First-principles data

Calculations on the (10-11) surface of Ca2P [R-3m] (10.6 Å film) with GGA-PBEsol yield a near-Fermi-level density of states (DOS, window half-width ≈ 0.2 eV) of 0.554 states/eV per atom.
With DFT-LDA, we obtain for Cl_{C} in C1 N1 Nb1 Ta1 [R3m] (1 in 7) a near-Fermi-level density of states (DOS, window half-width ≈ 0.4 eV) of 0.387 states/eV per atom.
Calculations on neutral Va_{Li} in monoclinic lithium carbonate (36-atom cell) with GGA-PBE yield a net spin magnetic moment per cell of 1 Bohr magnetons and a largest single-site spin moment (m_max) of 0.126 Bohr magnetons.
Calculations on the (11-20) surface of GaAlAsSb [P3m1] (4.2 Å film) with GGA-PBEsol yield an EA of 3.87 eV.
Calculations on Co1 Mn1 Pd6 [P4/mmm] with LDA (VWN) yield a near-Fermi-level density of states (DOS, window half-width ≈ 0.4 eV) of 1.170 states/eV per atom, a spin polarisation of the electronic states near the Fermi level of -33.52 % and a largest single-site spin moment (m_max) of 3.778 Bohr magnetons.
With GGA-PBE, we obtain for Co1 Cu1 Ni1 Sn1 [P2₁/m] a magnetic moment per atom of 0.32 Bohr magnetons per atom.
Calculations on a Ge4 Si1 Sn1(010) slab [Imm2] (6.2 Å film, hydrogen-capped) with GGA-PBE (remark: doubtful: it includes the strain energy of another functional's geometry) yield an E_surf with the bulk solid and H₂ molecules as reference states of 0.321 J/m2.
With HSE, we obtain for a Ge1 Si1 Sn1(001) slab [C2/m] (10.6 Å film, hydrogen-capped) a calculated band gap E_g of 1.55 eV.
With GGA-PBE, we obtain for Ge7 Si1 [P3m1] a unit cell dimension a of 4.045 angstrom and a lattice parameter c of 13.24 angstrom.
With GGA-PBE, we obtain for θ-alumina [C2/m] a unit cell dimension a of 11.94 angstrom, a b of 2.941 angstrom, a lattice parameter c of 5.671 angstrom, a mass density of 3.507 g/cm3, a ⟨d_NN⟩ of 1.803 angstrom and a lattice parameter β (conventional cell) of 104.0 deg. Measurements on Al2O3 (C2/m) find a = 11.854, b = 2.904, c = 5.622 Å (neutron powder diffraction, on the paper's own axes) and a density of 3600 kg/m³ (θ, approximate value).
Calculations on L12 Ni₃Pt [Pm3̄m] with revPBE yield a magnetic moment per atom of 0.64 Bohr magnetons per atom. Experiment gives it a saturation moment per atom of 0.415 μB (Cu3Au type, 0 K, ordered state).
Calculations on C substituting for N (site 3 of 3) in TaNb4N5 [P-6m2] (5% C) with r²SCAN yield a unit cell dimension a of 2.954 angstrom, a lattice parameter c of 14.38 angstrom, a ⟨d⟩ from the doped site to its 6 NNs of 2.226 angstrom and a volumetric strain based on volume per atom of 0.238 %.